Computed values

When a Sn atom occupying a Mg lattice site in trirutile magnesium ditantalate (1 in 4) is calculated with HSE, the theoretical maximum gap around the Fermi energy is 2.223 eV and the theoretical electronic gap between occupied and empty levels is 1.233 eV. In experiments on undoped MgTa2O6 (P42/mnm), the band gap is 4.28 eV (absorption edge in optical transmission).
We ran HSE on Ti3Pt3GeSi2 (space group Imm2) and found that its theoretical maximum gap around the Fermi energy is 1.676 eV and its theoretical electronic gap between occupied and empty levels is 1.676 eV.
When a Te atom occupying a Se lattice site (site 2 of 2) in Cd3SSe2 (space group P31m) (1 in 12) is calculated with r²SCAN, the theoretical maximum gap around the Fermi energy is 1.205 eV and the theoretical electronic gap between occupied and empty levels is 1.205 eV.
When a neutral K interstitial in KInW2O8 (space group P-3m1) (36-atom cell) is calculated with GGA-PBEsol (remark: doubtful: the moment doesn't fit the electron count, so bands are partly filled on this k-mesh), the theoretical maximum gap around the Fermi energy is 4.277 eV and the theoretical electronic gap between occupied and empty levels is 0.000 eV.
We ran HSE06+D3(BJ) on a Cl atom occupying a Se lattice site (site 3 of 7) in InGa7TeSe7 (space group P3m1) (1 in 21) and found that its theoretical maximum gap around the Fermi energy is 1.169 eV, its theoretical electronic gap between occupied and empty levels is 0.000 eV and its maximum site-projected spin moment is 0.074 μB.
We ran BEEF-vdW on As substituting for Se (site 1 of 4) in YPSe4 (space group P-1) (1 in 16) and found that its theoretical maximum gap around the Fermi energy is 0.846 eV and its theoretical electronic gap between occupied and empty levels is 0.000 eV.
When ZnAu2F8 (space group P2_1/c) is calculated with DD-RSH-CAM, the theoretical maximum gap around the Fermi energy is 7.755 eV and the theoretical electronic gap between occupied and empty levels is 7.755 eV.
We ran HSE on a H atom occupying an O lattice site in Sr4Bi2O (space group P2_1/m) (1 in 4) (remark: doubtful: a hybrid seldom loses a moment, so this one has probably kept a false state from its start) and found that its theoretical maximum gap around the Fermi energy is 0.549 eV, its theoretical electronic gap between occupied and empty levels is 0.000 eV, its total spin magnetic moment of the cell is 0.000 μB and its maximum site-projected spin moment is 0.000 μB.